Sn2Si4C5Ge (space group P3m1), biaxial ε_∥ = +3%, (0001) plane | PBE | V/N: 14.7 Å3/atom
ZrO2 (space group P42/nmc) | PBE | V/N: 11.4 Å3/atom; vs experiment: volume 11.16 Å³/atom (diffraction)
Ga3AsSb2 (space group I-4m2) | PBE+D3 | V/N: 27.5 Å3/atom
ordered AgBr0.5I0.5 (space group C2/m) | PBE | V/N: 27.2 Å3/atom
PbSrSn2O6 (space group Fm-3m) | MACE-MPA-0 (machine-learned potential) | V/N: 13.9 Å3/atom
beta′-AgZn (space group Pm-3m), biaxial ε_∥ = -2%, (001) plane | PBE | V/N: 16.0 Å3/atom; vs experiment: unstrained AgZn (Pm-3m): volume 15.72 Å³/atom (diffraction)
ordered Zr0.5Ti0.5O2 (space group P-4m2), at 6 GPa | rigid-ion Morse (force field) | V/N: 10.7 Å3/atom
Ga4PBi2Sb (space group I-42m), +4.5% uniaxial deformation along [001] | r2SCAN+rVV10 | V/N: 28.0 Å3/atom
ordered Cd0.875Mg0.125Se (space group P3m1) | PBE | V/N: 29.8 Å3/atom
PdAuBi8 (space group C222), biaxial ε_∥ = -1%, (100) plane | r²SCAN | V/N: 29.0 Å3/atom
fluorite-type lutetium dihydride, biaxial ε_∥ = -0.5%, (111) plane | r²SCAN | V/N: 10.4 Å3/atom; vs experiment: unstrained LuH2 (Fm-3m): volume 10.62 Å³/atom (diffraction)
CuC5N3H4S (space group P21), at 6 GPa | r2SCAN+rVV10 | V/N: 9.3 Å3/atom; vs experiment: CuC5N3H4S (P21) at ambient pressure: volume 12.08 Å³/atom (293 K, diffraction)
Hf2Mo2C3 (space group R3m), biaxial ε_∥ = +1%, (11-20) plane | PET-MAD-S 1.6 (machine-learned potential) | V/N: 12.7 Å3/atom
Ca2TiMnO6 (space group P4/mmm), at 8 GPa | SevenNet-l3i5 (machine-learned potential) (remark: not the ground state) | V/N: 10.9 Å3/atom
Pt5InP (space group P4/mmm), biaxial ε_∥ = -0.5%, (110) plane | PET-MAD-S 1.6 (machine-learned potential) | V/N: 15.7 Å3/atom
L10 NiPt | PBE | V/N: 13.4 Å3/atom
CrTiNbN3 (space group P3m1), biaxial ε_∥ = -1%, (0001) plane | PET-OMat-S (machine-learned potential) | V/N: 9.7 Å3/atom
CdGeCrO4 (space group Pnma) | PBE+U | V/N: 13.6 Å3/atom
Ba2SbNbTe6 (space group P-3m1), at 2 GPa | PBEsol | V/N: 31.5 Å3/atom
MgZnNI (space group R3m), at 8 GPa | MACE-MPA-0 (machine-learned potential) | V/N: 15.9 Å3/atom
Ga2NP (space group P-3m1) | vdW-DF-cx | V/N: 13.0 Å3/atom
Sb2AlP2As (space group P3m1) | PBE | V/N: 31.0 Å3/atom
AuCuAl4 (space group Cccm), +2.4% uniaxial deformation along [100] | PBE | V/N: 16.5 Å3/atom
Pb3Zn2SeTe4 (space group C2/m), +0.8% uniaxial deformation along [100] | r²SCAN | V/N: 32.4 Å3/atom
body-centered cubic tantalum | LDA | V/N: 17.2 Å3/atom; vs experiment: volume 18.06 Å³/atom (diffraction)
Si2CGe (space group P-4m2) | r²SCAN | V/N: 15.1 Å3/atom
FeBC (space group P63mc), biaxial ε_∥ = -1%, (11-20) plane | PBE | V/N: 7.9 Å3/atom
titanium orthosilicate (TiSiO4) (space group Cmmm) | RPBE | V/N: 9.6 Å3/atom
LiFeS2O8 (space group C2/m), biaxial ε_∥ = +1.5%, (100) plane | PBEsol | V/N: 11.8 Å3/atom
CuRh2O4 (space group Fd-3m), at 6 GPa | MACE-MPA-0 (machine-learned potential) | V/N: 11.0 Å3/atom; vs experiment: CuRh2O4 (I41/amd) at ambient pressure: volume 10.76 Å³/atom (295 K, diffraction)
chalcopyrite copper indium diselenide (space group I-42d), biaxial ε_∥ = +0.8%, (100) plane | LDA | V/N: 24.1 Å3/atom; vs experiment: unstrained CuInSe2 (I-42d): volume 24.30 Å³/atom (293 K, diffraction)
cubic LaAlO3 (space group Pm-3m), -1% biaxial strain in the (111) plane | r²SCAN | V/N: 10.7 Å3/atom; vs experiment: unstrained LaAlO3 (Pm-3m): volume 11.11 Å³/atom (diffraction)